Simulation summary

alpha-GaPO4 (P3121), -1.5% biaxial strain in the (0001) plane; GGA-PBE; a-axis lattice constant: 4.935 angstrom; length of lattice vector c: 11.34 angstrom; density: 3.430 g/cc; average nearest-neighbor distance: 1.595 angstrom; d_min(P–first shell): 1.547 angstrom; longest P–neighbour distance in the first coordination sphere: 1.547 angstrom [measured: unstrained GaPO4 (P3121): a = 4.9, c = 11.05 Å (single crystal), density 3570 kg/m³, or 3.57 g/cm³]
Al2AsSb (R3m); WC; conduction-band effective mass: 0.10 m_0
paraelectric LiNbO3 (R-3c); PBE0@PBE; calculated bandgap energy: 5.1 eV [measured: LiNbO3 (R3c): optical gap 3.8 eV (optical absorption)]
Ge6SSe2Te3 (C2); GGA-PBE; calculated lowest direct bandgap: 0.255 eV
AlSbP2Cl2 (P2/m); GGA-PBEsol; electronic density of states near the Fermi level (within about 0.2 eV): 0.240 states/eV per atom
GeInSbS4 (I-4m2, no. 119); GGA-PBEsol; electronic density of states near the Fermi level (within about 0.2 eV): 0.109 states/eV per atom
Zn4S3O (Cm, no. 8), biaxial ε∥ = -2.4%, (010) plane; PBE+D3(BJ); volume per atom: 17 Å3/atom
Ni5Pd2 (R-3m, no. 166), nonmagnetic calculation; DFT-LDA (remark: doubtful: the average over energy may be far from the value at the Fermi level itself, and can even change the other way); electronic density of states near the Fermi level (within about 0.4 eV): 2.029 states/eV per atom